Formula, Symmetry, Case, Method, Remark, Result, experiment
fluorite-type PtGa2, Fm-3m, -, PBE, without LO-TO splitting, top zone-centre optical mode 164 cm-1, -
Ba2ZrSnO6, Fm-3m, "[001], [110] shear strain component = +3.6%", SevenNet-l3i5 (machine-learned potential), -, E_strain 5.137 meV per atom; τ_shear 3.052 GPa, -
AlInO3, R-3c, -, PBE, without LO-TO splitting, top zone-centre optical mode 678 cm-1, -
α-Sn, -, -, vdW-DF2, -, Fermi-surface average of vF 6.354 10⁵ m/s; Hill shear modulus 13.22 GPa; isotropic Young's modulus in the Voigt–Reuss–Hill (VRH) scheme 33.45 GPa; elastic constant C44 15.97 GPa; polycrystalline shear wave velocity 1.671 km s⁻¹; θD from elastic constants 159.6 K, "C44 = 36 GPa (gray tin (α), single crystal), Debye temperature = 210 K (gray, calorimetric, low-temperature limit); Sn (I41/amd): transverse speed of sound = 1609 m/s; Sn (tetragonal, I41/amd): shear modulus = 20.38 GPa (polycrystal); Sn (β, I41/amd): Young's modulus = 49.9 GPa (293 K)"
VMo2S3Se3, P3m1, -, PBE+D3(BJ), -, magnetization M 0.08 μB/atom, -
KLiSe, P4/nmm, -0.8% strain applied along the [100] axis, PBEsol, -, E_strain 0.245 meV per atom; uniaxial normal stress (compression negative) -0.367 GPa, -
LuIn3, Pm-3m, "-3.6% biaxial strain in (001), no Poisson relaxation", PBEsol, doubtful, Fermi-surface average of vF 6.792 10⁵ m/s, -
cubic NaTaO3, -, "[110], [001] shear strain component = +3%", vdW-DF-C09, -, CBM effective mass 0.39 m0, -
LaMn3Si2, P6/mmm, FM spin arrangement, LDA, -, magnetization M 0.93 μB/atom, -
WSeTe, -, "2D slab, biaxial strain ε∥ = +1%", PBE, doubtful, ionisation energy 4.59 eV, -
HfZrC2, Imma, -, PBEsol, -, E_form -0.97 eV atom⁻¹, -
NaLiP2F12, R-3m, -, PET-MAD-S 1.6 (machine-learned potential), -, mean atomic volume 13.2 Å^3/atom, -
BiAlPAs, Pmm2, -, SevenNet-l3i5 (machine-learned potential), -, E_form -0.11 eV atom⁻¹, -
cinnabar-type HgTe, -, -, GW (G0W0@PBE), -, calculated direct band gap 0.893 eV, "HgTe (F-43m): band gap = 0 eV (a semimetal, at an unstated temperature)"
Co10Pt5Ni, Pm, -, PET-OMat-S (machine-learned potential), -, E_form -0.06 eV atom⁻¹, -
ScInGa2O6, P3m1, at 4 GPa, SevenNet-0 (machine-learned potential), -, mean atomic volume 11.7 Å^3/atom, -
NbGe2Sb, P3m1, -, rev-vdW-DF2, -, E_form 0.27 eV atom⁻¹, -
NaCl-type CrC, -, -, TPSS, -, density of states within about 0.4 eV of the Fermi energy 1.041 states/eV per atom, -
ZrNb3C4, R-3m, -, SevenNet-l3i5 (machine-learned potential), -, mean atomic volume 11.8 Å^3/atom, -
PbI2, -, 2D slab, PET-OMAD-S (machine-learned potential), -, average two-dimensional elastic modulus E2D 10.23 N/m, -
spinel CdY2Se4, -, "[110], [001] shear strain component = +1.5%", GLLB-SC, -, CBM effective mass 0.20 m0, -
VPdTe2S2, P2/m, -, PET-OMat-S (machine-learned potential), -, E_form -0.36 eV atom⁻¹, -
Ti3MoCo2, Fmm2, -, SevenNet-0 (machine-learned potential), -, bulk modulus B 162 GPa, -
MgGe2WO5, P3m1, -, LDA, doubtful, density of states within about 0.2 eV of the Fermi energy 0.306 states/eV per atom, -